Simulation summary

We ran PBEsol on AlCuTi2 in Amm2 and found that its E_form is -0.2 eV per atom. We ran GW (G0W0 from r²SCAN) on Co4P4S3Se in R3 (biaxial ε∥ = +2.4%, (10-10) plane) and found that its theoretical Eg^dir is 1.942 eV. When LaAuIn2Si in Imm2 is calculated with MS1, the density of electronic states g(E) within roughly 0.2 eV on either side of the Fermi level is 0.273 states/eV per atom. We ran PBEsol on HSE06 bands + spin-orbit coupling on AsGa2InP2 in I-4m2 (biaxial ε∥ = +1.2%, (001) plane) and found that its orientation-averaged electron mobility at 300 K is 3549 cm2/V·s, its average electron mobility μe parallel to the strain plane at 300 K is 3671 cm2/V·s, its mobility of electrons along the normal to the strained plane at T = 300 K is 3305 cm2/V·s, its hole mobility μh at 300 K (averaged over directions) is 226.9 cm2/V·s, its average μh in the strain plane at 300 K is 226.6 cm2/V·s and its p-type carrier mobility at 300 K, perpendicular to the plane of applied strain is 227.5 cm2/V·s. When AsGa4N3 in P3m1 (biaxial ε∥ = -1.5%, (10-10) plane) is calculated with r²SCAN+D3(BJ)-ATM, the density of electronic states g(E) within roughly 0.2 eV on either side of the Fermi level is 0.078 states/eV per atom and the direction-averaged in-plane stress σip (positive for tension) is -4.126 GPa. We ran r2SCAN on Cs2KCl3 in P-3m1 and found that its conduction-band effective mass is 0.43 m_0. We ran PET-OMat-S (machine-learned potential) on CoFeMoPb in F-43m (at the lattice parameters of CrFeCoPb) (remark: without LO-TO splitting) and found that its ω_max(Γ) is 198 cm⁻¹. When ordered Cd0.75Hg0.25S in Cmmm is calculated with PBEsol (remark: without LO-TO splitting), the ω_max(Γ) is 269 cm⁻¹. We ran PET-MAD-S 1.6 (machine-learned potential) on CdF2Se2Sr2 in P-4m2 and found that its Voigt–Reuss–Hill shear modulus is 28.69 GPa, its E_VRH is 73.05 GPa, its single-crystal elastic constant C11 is 105.8 GPa, its single-crystal elastic constant C12 is 20.60 GPa, its single-crystal elastic constant C13 is 37.00 GPa and its single-crystal elastic constant C33 is 81.92 GPa. We ran HSE06 on Al5W3 in Pmmm (remark: doubtful: it includes the strain energy of another functional's geometry) and found that its E_form is 0.1 eV per atom. We ran HSE06 on Sb2Zr3 in R-3m and found that its theoretical band gap Eg is 0.0 eV. Measurements on Sb2Zr3 (phase not stated) find a band gap of 0 eV (a metal, no gap). We ran HSE06 on wolframite-type magnesium tungstate (biaxial ε∥ = +2%, (001) plane) and found that its a-axis lattice constant is 4.784 Å, its b is 5.798 Å, its unit cell dimension c is 4.856 Å, its ρ_calc is 6.710 g/cm³, its mean NN distance is 1.869 Å and its shortest O–neighbor distance in the first coordination shell is 1.785 Å. Measurements on MgWO4 (wolframite, P2/c) find a = 4.689, b = 5.675, c = 4.928 Å (powder x-ray diffraction, on the paper's own axes). Measurements on unstrained MgWO4 (monoclinic, P2/c) find a density of 6.8 g/cm³. We ran HSE06 on Se2SnTa in P-6m2 and found that its average volume per atom is 23 Å³ per atom. We ran HSE06 on Bi2CaZn2 in C2/m and found that its average volume per atom is 28 Å³ per atom. We ran PBEsol on CaCsH4Rb in I4mm and found that its reciprocal of the direction-averaged inverse hole effective mass is 1.042 m_0, its Voigt–Reuss–Hill shear modulus is 12.09 GPa, its E_VRH is 29.58 GPa, its single-crystal elastic constant C11 is 40.53 GPa and its single-crystal elastic constant C12 is 8.13 GPa. We ran OFR2 on AlInScY in F-43m and found that its density of electronic states g(E) within roughly 0.2 eV on either side of the Fermi level is 0.472 states/eV per atom and its mean Fermi speed is 3.411 10⁵ m/s.